DFT results

Ca₂PF [Pmmn] (+2% biaxial strain parallel to (001)) was studied in rVV10, where its calculated band gap equals 1.26 eV.
TaV2SiC4 [P3m1] was studied in hybrid DFT (HSE06), where its lowest optical phonon at the zone centre (negative if imaginary) equals 79.56 cm⁻¹.
Within DFT-PBEsol, Sr₂SiGeO₆ [P2₁] (using the Ba₂SiGeO₆ cell parameters) is found to have a lowest optical phonon at the zone centre (negative if imaginary) of 42.68 cm⁻¹, a mean electronic relative permittivity of 2.938 and a long-wavelength refractive index (mean over directions) of 1.714.
Cu2Al3 [P-3m1] (on the lattice of Ru2Al3) was studied in SCAN, where its density of states within about 0.2 eV of the Fermi level equals 0.266 states/eV per atom.
Within DFT-PBEsol, RbK₄CuSb₂ [R3̄m] is found to have a formation energy of -0.35 eV per atom.
Within r2SCAN+D3(BJ), KLiBe₂As₂ [P3̄m1] (remark: doubtful: it includes the strain energy of another functional's geometry) is found to have a formation energy of -0.54 eV per atom.
NbTaWMo [Pmmm] was studied in DFT-PBEsol, where its volume equals 16.4 Å³ per atom.
Within r2SCAN+rVV10, ordered Hf₀.₅Zr₀.₅Se₂ [C2/m] is found to have a lowest optical phonon at the zone centre (negative if imaginary) of 59.71 cm⁻¹.
Within hybrid DFT (HSE06), Cu₂CdSnSe₂S₂ [Fmm2] is found to have an electron effective mass of 0.12 electron masses.
Within DD-r2SCANH, Cd₃HgS₂Se₂ [R3m] (strained +1.12% in shear between [0001] and [112̄0]) is found to have a calculated smallest direct gap of 1.196 eV.
Within PET-MAD-S 1.6 (machine-learned potential), BaAgP [P6̄m2] (-3% strain applied along the [0001] axis) is found to have a volume of 25.7 Å³ per atom. Measurements on unstrained BaAgP (P63/mmc) find a volume of 25.76 Å³/atom (diffraction).
Within DFT (r2SCAN), Mn2Al [I4/mcm] (remark: not the ground state; doubtful) is found to have a formation energy of 0.49 eV per atom.